1. As$_{2}$Cd (Pna2$_{1}$, #33), at 300 kelvin: r2SCAN+rVV10 lattice contribution to the thermal conductivity 4.5 W/mK, isotopically pure lattice thermal conductivity 4.5 W/mK, polycrystalline lattice thermal conductivity (100 nm grain size) 1.9 W/mK, lattice thermal diffusivity 3.1 mm²/s, constant-volume heat capacity 1.45 MJ/(m³ K), heat-capacity-weighted anharmonic phonon linewidth as a percentage of frequency 1.5
2. O$_{2}$V (C2/m, #12), at 300 kelvin: r2SCAN+U a-axis phonon thermal conductivity κ$_{ph}$ 14 W/mK, phonon thermal conductivity along b 22 W/mK, κ$_{L}$ along c 23 W/mK; vs expt.: O2V (P21/c): thermal conductivity = 3.5 W/(m K) (polycrystal, 99% dense, 295 K, laser flash)
3. 2H-AlCuO$_{2}$ (P6$_{3}$/mmc, #194), at 600 kelvin: r²SCAN lattice contribution to the thermal conductivity 26 W/mK, isotopically pure lattice thermal conductivity 26 W/mK, polycrystalline lattice thermal conductivity (100 nm grain size) 17 W/mK, lattice thermal diffusivity 6.9 mm²/s, constant-volume heat capacity 3.79 MJ/(m³ K), heat-capacity-weighted anharmonic phonon linewidth as a percentage of frequency 4.2
4. CaHgO$_{2}$ (R$\bar{3}$m, #166), at 600 kelvin: r²SCAN lattice contribution to the thermal conductivity 7.6 W/mK, isotopically pure lattice thermal conductivity 7.7 W/mK, polycrystalline lattice thermal conductivity (100 nm grain size) 5.7 W/mK, lattice thermal diffusivity 3.3 mm²/s, constant-volume heat capacity 2.28 MJ/(m³ K), heat-capacity-weighted anharmonic phonon linewidth as a percentage of frequency 5.3